Simulation summary

With r²SCAN+rVV10, we obtain for double perovskite Ba2CoO6W ((001)-plane biaxial strain: -0.75%) a total magnetic moment per atom of 0.30 μ_B/atom. In the lab, unstrained Ba2CoO6W (Fm-3m) shows a saturation moment per atom of 0.21 μB (in a saturating field, 1.6 K, pulsed-field magnetization).
Calculations on HfZrO4 in P-4m2 (at 6 GPa) with PBE (remark: without LO-TO splitting) yield a highest Γ-point phonon frequency of 659 cm⁻¹.
Calculations on orthorhombic Pb4SSe3 in Pmmm with SCAN yield a theoretical energy gap of 0.50 eV.
With PBEsol, we obtain for TiNbCoAl3 in Amm2 a mass density of 5.315 g/cm^3, a mean nearest-neighbour distance of 2.652 angstrom, a unit-cell edge length a of 3.933 angstrom, a cell parameter along the b axis of 3.800 angstrom, a cell parameter along the c axis of 11.74 angstrom and an average distance from the Nb site to its 12 nearest neighbors of 2.781 angstrom.
With r²SCAN, we obtain for Nb2Pt3Co3 in P-4m2 a near-Fermi-level density of states (DOS, window half-width ≈ 0.2 eV) of 0.509 states/eV per atom, a spin polarization near E_F of -17.12 % and a maximum local spin moment of 1.037 μB.
Calculations on tetragonal O6RuSr2Ti in P4/mmm (+3.6% equibiaxial strain in (100), other strain components zero) with r²SCAN yield a total magnetic moment per atom of 0.20 μ_B/atom.
With PBE+D3(BJ), we obtain for K2NaCl3 in I4/mmm (-1% biaxial strain in the (001) plane) an average volume per atom of 27.5 Å^3/atom.
With PBE+D3(BJ), we obtain for orthorhombic As3GaIn2 in Imm2 ((001)-plane biaxial strain: +1%) a total energy per atom referenced to zero strain of 1.257 meV/atom and a half-trace of the in-plane stress tensor (compression negative) of 0.744 GPa.
Calculations on beta-germanium nitride (+1.2% axial strain in the [1-100] direction) with PBEsol yield a theoretical smallest valence-to-conduction band gap at the same k-point of 2.063 eV.
Calculations on orthorhombic O8Si3Sn in Cmmm with LDA yield a theoretical energy gap of 3.45 eV.
With SevenNet-l3i5 (machine-learned potential), we obtain for orthorhombic CdO4SnZn in Pmma (-1.5% axial strain in the [001] direction) an average volume per atom of 13.4 Å^3/atom.
With MACE-MPA-0 (machine-learned potential), we obtain for monoclinic BiO10P2Ta in Pm a lowest Γ-point phonon frequency excluding acoustic modes (imaginary reported as negative) of -491.2 cm⁻¹.
Calculations on a sheet of In3Se2S with r²SCAN (remark: doubtful) yield an IP of 6.28 eV.
With PBE+D3, we obtain for hexagonal AlCu2InO4 in P-6m2 (remark: doubtful: the differences between the cells may be largely numerical noise or rounding) a hole effective mass (harmonic mean over directions) of 2.027 m_e.
Calculations on hexagonal MoN2Ta in P-6m2 with PW91 (remark: doubtful: it includes the strain energy of another functional's geometry) yield a heat of formation of -0.93 eV per atom.
Calculations on galena (lead(II) sulfide) with AM05 yield an average volume per atom of 26.4 Å^3/atom. When it is measured, the volume is 26.15 Å³/atom (diffraction).
With MACE-MPA-0 (machine-learned potential), we obtain for Zn2HgSeTe2 in I-4m2 (on the lattice of Cd2HgSeTe2) a bulk modulus K of 24 GPa.
With GFN1-xTB (tight binding), we obtain for InP in P63mc (at 10 GPa) an average volume per atom of 23.9 Å^3/atom. When InP (F-43m) at ambient pressure is measured, the volume is 25.03 Å³/atom (diffraction).
Calculations on GeSi2O6 in C2 (-2% uniaxial strain along [100]) with PBE yield a m_e* of 0.54 m_e.
With PBE, we obtain for rhombohedral magnesium tin nitride (MgSnN2) in R3m (+3% axial strain in the [0001] direction) a theoretical energy gap of 0.00 eV. When unstrained MgSnN2 (alloy, Fm-3m) is measured, the band gap is 2.3 eV.
With PBE+D3(BJ), we obtain for monoclinic PtS4Zr in C2/m ((100)-plane biaxial strain: +1.5%) a unit-cell edge length a of 12.49 angstrom, a cell parameter along the b axis of 3.643 angstrom, a cell parameter along the c axis of 5.939 angstrom, a mass density of 5.615 g/cm^3, a mean nearest-neighbour distance of 2.454 angstrom and a shortest S–neighbor distance in the first coordination shell of 2.432 angstrom.
Calculations on tetragonal ClFeO3Sr2 in P4/nmm (spin polarisation off) with HSE06 yield a theoretical energy gap of 0.00 eV.
Calculations on orthorhombic silver copper sulfide (AgCuS) in Cmcm ((010)-plane biaxial strain: -2.4%) with LDA (remark: doubtful: it relaxed to a cell whose proportions differ from the given one's by over 8%) yield an average volume per atom of 15.9 Å^3/atom. Experimentally, unstrained AgCuS (Cmcm) has a volume of 18.00 Å³/atom (diffraction).
With GFN1-xTB (tight binding), we obtain for trigonal Ge3Sn in P3m1 an average volume per atom of 26.2 Å^3/atom.
Calculations on hexagonal cesium fluoride (CsF) in P63/mmc with LDA yield a theoretical smallest valence-to-conduction band gap at the same k-point of 4.506 eV.
Calculations on wurtzite manganese telluride (external pressure of 3 GPa) with HSE06 yield a maximum local spin moment of 4.529 μB. When MnTe (NiAs type, P63/mmc) at ambient pressure is measured, the ordered moment is 5 μB (for Mn).
With HSE06@PBE, we obtain for α-cesium chloride ((110)-plane biaxial strain: -0.75%) a theoretical smallest valence-to-conduction band gap at the same k-point of 6.304 eV. As measured, unstrained CsCl (Pm-3m) has a band gap of 8.1 eV.
With PBEsol, we obtain for cubic palladium (Pd) in Fm-3m a bulk modulus K of 205 GPa. As measured, it has a bulk modulus of 187 GPa (fcc).
Calculations on trigonal HgNi2Sn in P-3m1 with PBE yield a heat of formation of -0.01 eV per atom.
Calculations on CoO2Pd delafossite (-0.5% axial strain in the [11-20] direction) with PBEsol yield a mean Fermi velocity ⟨v_F⟩ of 4.837 10⁵ m/s, a total energy per atom referenced to zero strain of 0.251 meV/atom and a tension-positive uniaxial stress of -1.359 GPa.
With PBEsol, we obtain for orthorhombic CuI2Li in Pmn21 (remark: without LO-TO splitting) a highest Γ-point phonon frequency of 322 cm⁻¹.
Calculations on tetragonal NiZr2 in I4/mcm ((001)-plane biaxial strain: -2.4%) with PET-OMat-S (machine-learned potential) yield an average volume per atom of 18.1 Å^3/atom. In experiments on unstrained NiZr2 (I4/mcm), the volume is 18.47 Å³/atom (diffraction).